{"formula": "rhombohedral CaPdCuGa", "sg": "R3m, No. 160", "xc": "r2SCAN", "density of electronic states g(E) within roughly 0.2 eV on either side of the Fermi level [states/eV per atom]": 0.428, "average Fermi velocity [10⁵ m/s]": 7.836, "directionally averaged bare plasma frequency [eV]": 6.525, "in-plane Drude plasma frequency [eV]": 7.484, "unscreened plasma frequency along c [eV]": 3.966, "direction-averaged resistivity scaling figure of merit (ρ_0λ) [10⁻¹⁶ Ω m²]": 10.58}
{"formula": "L12 TaCo3", "sg": "Pm-3m, No. 221", "case": "+0.8% biaxial strain in the (111) plane", "xc": "PBEsol", "density of electronic states g(E) within roughly 0.2 eV on either side of the Fermi level [states/eV per atom]": 0.995, "average Fermi velocity [10⁵ m/s]": 2.507, "energy relative to the unstrained structure [meV per atom]": 2.727, "mean in-plane stress (negative in compression) [GPa]": 4.572}
{"formula": "tetragonal TiZn2Si", "sg": "P4/mmm, No. 123", "case": "+2% biaxial strain in the (001) plane", "xc": "SOGGA", "density of electronic states g(E) within roughly 0.2 eV on either side of the Fermi level [states/eV per atom]": 0.300, "average Fermi velocity [10⁵ m/s]": 6.354, "energy relative to the unstrained structure [meV per atom]": 8.863, "mean in-plane stress (negative in compression) [GPa]": 5.222}
{"formula": "tetragonal SrRuRhSi2", "sg": "I-4m2, No. 119", "xc": "MS2", "density of electronic states g(E) within roughly 0.2 eV on either side of the Fermi level [states/eV per atom]": 0.456}
{"formula": "MgCaScIn", "sg": "F-43m", "xc": "HSE06", "density of electronic states g(E) within roughly 0.2 eV on either side of the Fermi level [states/eV per atom]": 0.463, "average Fermi velocity [10⁵ m/s]": 4.408, "Hill-averaged shear modulus G_H [GPa]": 30.54, "VRH-averaged elastic modulus E [GPa]": 75.11, "C11 [GPa]": 65.73, "C12 [GPa]": 36.57}
{"formula": "tetragonal Hf3Si2", "sg": "P4/mbm, No. 127", "case": "-1% biaxial strain in the (110) plane", "xc": "OFR2", "density of electronic states g(E) within roughly 0.2 eV on either side of the Fermi level [states/eV per atom]": 0.688, "energy relative to the unstrained structure [meV per atom]": 3.502, "mean in-plane stress (negative in compression) [GPa]": -2.938}
{"formula": "tetragonal Mn4Pt3Ni", "sg": "P4/mmm, No. 123", "xc": "HSE06", "density of electronic states g(E) within roughly 0.2 eV on either side of the Fermi level [states/eV per atom]": 0.181, "spin polarisation near the Fermi level [%]": 10.36, "largest atomic spin magnetic moment [Bohr magnetons]": 4.365}
{"formula": "Heusler MnPd2In", "xc": "r2SCAN-L", "density of electronic states g(E) within roughly 0.2 eV on either side of the Fermi level [states/eV per atom]": 0.453, "average Fermi velocity [10⁵ m/s]": 7.623, "spin polarisation near the Fermi level [%]": -19.67, "largest atomic spin magnetic moment [Bohr magnetons]": 4.085, "experiment": "ordered moment = 4.3 μB (for Mn, by neutron diffraction)"}
{"formula": "TaMo8", "sg": "I4/mmm", "xc": "optB88-vdW", "density of electronic states g(E) within roughly 0.2 eV on either side of the Fermi level [states/eV per atom]": 0.549}
{"formula": "La2InCu", "sg": "Fm-3m", "xc": "r2SCAN", "density of electronic states g(E) within roughly 0.2 eV on either side of the Fermi level [states/eV per atom]": 0.927, "average Fermi velocity [10⁵ m/s]": 2.420}
{"formula": "tetragonal Ba2CaAl", "sg": "P4mm, No. 99", "xc": "PBEsol", "density of electronic states g(E) within roughly 0.2 eV on either side of the Fermi level [states/eV per atom]": 1.222, "average Fermi velocity [10⁵ m/s]": 2.753, "Hill-averaged shear modulus G_H [GPa]": 10.26, "VRH-averaged elastic modulus E [GPa]": 25.24, "C11 [GPa]": 31.30, "C12 [GPa]": 7.42}
{"formula": "tetragonal VRu2Zn", "sg": "P4/mmm, No. 123", "case": "-1% uniaxial strain along [110]", "xc": "r2SCAN", "density of electronic states g(E) within roughly 0.2 eV on either side of the Fermi level [states/eV per atom]": 0.636, "average Fermi velocity [10⁵ m/s]": 3.742, "energy relative to the unstrained structure [meV per atom]": 1.226, "σ (uniaxial, tension positive) [GPa]": -2.975}
{"formula": "ScZrTi2Bi2", "sg": "I4mm", "xc": "LDA (VWN)", "density of electronic states g(E) within roughly 0.2 eV on either side of the Fermi level [states/eV per atom]": 0.886}
{"formula": "rhombohedral CdSnAsSb", "sg": "R3m, No. 160", "case": "+1.5% uniaxial strain along [0001]", "xc": "PBEsol", "density of electronic states g(E) within roughly 0.2 eV on either side of the Fermi level [states/eV per atom]": 0.089, "energy relative to the unstrained structure [meV per atom]": 1.388, "σ (uniaxial, tension positive) [GPa]": 0.945}
{"formula": "cubic TiPtCu4", "sg": "F-43m, No. 216", "case": "+1.5% shear strain between [110] and [001]", "xc": "HSE06", "density of electronic states g(E) within roughly 0.2 eV on either side of the Fermi level [states/eV per atom]": 0.228, "energy relative to the unstrained structure [meV per atom]": 0.315, "shear stress τ [GPa]": 0.673}
{"formula": "Nb3W", "sg": "Pm-3n", "case": "+3.38% shear strain between [001] and [110]", "xc": "r2SCAN", "density of electronic states g(E) within roughly 0.2 eV on either side of the Fermi level [states/eV per atom]": 1.145, "energy relative to the unstrained structure [meV per atom]": -0.954, "shear stress τ [GPa]": -0.115}